Task: estimate the EAM (force field) result for fcc Au.
Answer: volume 17.9 Å³/atom
Experiment gives it a volume of 16.96 Å³/atom (diffraction).

Task: estimate the PBEsol result for ordered NiGe0.5Si0.5 in P2_1.
Answer: volume 11.9 Å³/atom

Task: estimate the SevenNet-l3i5 (machine-learned potential) result for PbAg3 in Fm-3m.
Answer: volume 20.9 Å³/atom

Task: estimate the PBE+D3 result for rocksalt CsF.
Answer: volume 27.4 Å³/atom
When it is measured, the volume is 27.11 Å³/atom (diffraction).

Task: estimate the RPBE result for MnSb4 in P-1 (remark: doubtful).
Answer: volume 29.5 Å³/atom

Task: estimate the r2SCAN result for ordered InAs0.6Sb0.4 in I-4m2.
Answer: volume 31.1 Å³/atom

Task: estimate the PBEsol result for BaNCSCl in P2_1/m.
Answer: volume 22.6 Å³/atom
Experimentally, BaNCSCl (P21/m) has a volume of 23.32 Å³/atom (diffraction).

Q: What does PBE give for Co4CuZnS8 in F-43m?
A: The volume is 15.6 Å³/atom.

Q: What does rigid-ion Morse (force field) give for Al2Ge2O7 in C2/c?
A: The volume is 11.4 Å³/atom.
As measured, it has a volume of 11.39 Å³/atom (diffraction).

Task: estimate the PBEsol result for HgCd3SeTe3 in R3m.
Answer: volume 32.9 Å³/atom

Q: What does PET-MAD-S 1.6+D3(BJ) (machine-learned potential) give for ordered Mg0.5Cd0.5S in P3m1?
A: The volume is 23.6 Å³/atom.

Q: What does GFN1-xTB (tight binding) give for In2GaAlAsP3 in Cm?
A: The volume is 23.7 Å³/atom.

Q: What does LDA give for Se in P3_121?
A: The volume is 23.1 Å³/atom.
In the lab, Se (P3121) shows a volume of 26.10 Å³/atom (diffraction).

Q: What does MACE-MPA-0 (machine-learned potential) give for SnZn2Cd2GeO8 in Pmm2?
A: The volume is 12.8 Å³/atom.

Task: estimate the SevenNet-l3i5 (machine-learned potential) result for PdFe in R-3m.
Answer: volume 14.1 Å³/atom

Q: What does PBEsol give for B2 FeCo in Pm-3m?
A: The volume is 11.1 Å³/atom.
Experimentally, FeCo (Pm-3m) has a volume of 11.66 Å³/atom (diffraction).

Q: What does optB88-vdW give for ordered InSe0.5S0.5 in P3m1?
A: The volume is 29.2 Å³/atom.

Task: estimate the revPBE+D3(BJ) result for HgCd5S3Se3 in Pm.
Answer: volume 26.9 Å³/atom

Task: estimate the r2SCAN result for NiIrTi2Si2 in Pmn2_1.
Answer: volume 13.8 Å³/atom

Q: What does EAM (force field) give for Fe2CoPd in P4/mmm?
A: The volume is 12.4 Å³/atom.

Q: What does LDA give for CaCl2 in Fm-3m?
A: The volume is 23.5 Å³/atom.
In experiments on CaCl2 (Pnnm), the volume is 28.09 Å³/atom (diffraction).

Q: What does PBEsol give for orthorhombic ZnSiN2 in Pna2_1?
A: The volume is 10.3 Å³/atom.

Q: What does MACE-MPA-0 (machine-learned potential) give for In in I4/mmm (remark: doubtful)?
A: The volume is 27.2 Å³/atom.
Measurements on In (I4/mmm) find a volume of 26.02 Å³/atom (diffraction).

Q: What does PBE give for D023 Al3Ti?
A: The volume is 15.8 Å³/atom.